Computed values

Compound & Space group & System & Theory & Remark & Highest zone-center phonon [cm-1] & experimental value \\
\hline
YClBr$_2$ & C2/m & +2.25% isotropic strain within the (001) plane & r2SCAN+D3(BJ) & without LO-TO splitting & 258 & - \\
In$_2$Mn$_3$VC$_2$ & P3m1 & - & DFT (PBEsol) & without LO-TO splitting & 687 & - \\
Al$_2$InB$_2$As$_5$ & R3m & [11-20], [0001] shear strain component = +3.38% & DFT (r2SCAN) & without LO-TO splitting & 621 & - \\
Ba$_6$Se$_3$TeS$_2$ & C2/m & - & DFT (PBEsol) & without LO-TO splitting & 181 & - \\
ZnCa$_2$Sr & P4/mmm & - & PET-OMat-S (machine-learned potential) & without LO-TO splitting & 158 & - \\
orthorhombic tridymite (SiO$_2$) & C222$_1$ & - & DFT (PBEsol) & without LO-TO splitting & 1233 & SiO2 (rutile (stishovite), P42/mnm): highest zone-centre phonon 967 cm⁻¹ (Raman scattering) \\
Ag$_2$Cs$_3$I & P4/mmm & - & hybrid DFT (HSE06) & without LO-TO splitting & 67 & - \\
Zr4W & I4/m & - & hybrid DFT (HSE06) & without LO-TO splitting & 201 & - \\
Sc$_4$PSe$_3$ & Pm-3m & +1% isotropic strain within the (111) plane & hybrid DFT (HSE06) & without LO-TO splitting & 290 & - \\
PbTe$_2$ & I4/mcm & [110], [001] shear strain component = +6.75% & DFT (r2SCAN) & without LO-TO splitting & 180 & - \\
Pb4SSe2Te & R3m & +1.5% biaxial strain in the (11-20) plane & DFT (PBEsol) & without LO-TO splitting & 192 & - \\
ScRbO$_2$ & P6$_3$/mmc & -2% [1-100] uniaxial strain & CAM-B3LYP & without LO-TO splitting & 633 & - \\
Rh2ZnIn & P4/mmm & +1% biaxial strain in the (110) plane & PET-OMat-S (machine-learned potential) & without LO-TO splitting & 195 & - \\
AlIn$_4$As$_3$Sb$_2$ & R3m & -1.5% isotropic strain within the (0001) plane & DFT (PBEsol) & without LO-TO splitting & 309 & - \\
ScPdCoIn & F-43m & - & DFT (PBEsol) & without LO-TO splitting & 234 & - \\
Sn3Si2Ge & Imm2 & -1.5% biaxial strain in the (001) plane, other dimensions held & DFT (r2SCAN) & without LO-TO splitting & 399 & - \\
GaBP$_2$ & P3m1 & - & SOGGA11 & without LO-TO splitting & 712 & - \\
antiperovskite Sr3SnO & Pm-3m & -0.8% uniaxial strain along [001] & optPBE-vdW & without LO-TO splitting & 261 & - \\
AlGa$_7$N$_5$As$_3$ & P3m1 & -3% isotropic strain within the (0001) plane & SevenNet-0 (machine-learned potential) & without LO-TO splitting & 463 & - \\
TaPd2Ni & P4/mmm & -2.4% biaxial strain in the (001) plane & PET-OMat-S (machine-learned potential) & without LO-TO splitting & 231 & - \\
ordered Sr$_{0.5}$Ca$_{0.5}$N$_2$ & C2 & -1% [010] uniaxial strain & DFT (PBEsol) & without LO-TO splitting & 1592 & - \\
FeB & P-6m2 & - & optB88-vdW & without LO-TO splitting & 613 & - \\
K$_3$Cs$_5$S$_2$Se$_2$ & Cm & -2.4% [100] uniaxial strain & DFT (PBEsol) & without LO-TO splitting & 173 & - \\
RhSn2 & Fm-3m & +2% biaxial strain in the (001) plane & hybrid DFT (HSE06) & without LO-TO splitting & 158 & - \\
ZrTa$_5$CN$_2$ & P3m1 & - & PET-OMat-S (machine-learned potential) & without LO-TO splitting & 617 & - \\
Ga2Al3P2Sb3 & R3m & - & SOGGA & without LO-TO splitting & 374 & - \\
Si$_5$C & P3m1 & - & MACE-MPA-0 (machine-learned potential) & without LO-TO splitting & 638 & - \\
CaCsSbCl$_6$ & P312 & - & r2SCAN+D3(BJ)-ATM & without LO-TO splitting & 262 & - \\
In$_2$CdSiN$_4$ & I-42m & at a pressure of 15 GPa & DFT (PBEsol) & without LO-TO splitting & 856 & - \\
Sn$_2$CdI$_6$ & C2/m & -0.5% [100] uniaxial strain & r2SCAN+rVV10 & without LO-TO splitting & 140 & - \\
CdSiN$_2$ & R-3m & cell parameters taken from CdCN$_2$ & PET-OMat-S (machine-learned potential) & without LO-TO splitting & 1378 & - \\
CaLiP & P-6m2 & - & DFT (PBEsol) & without LO-TO splitting & 490 & - \\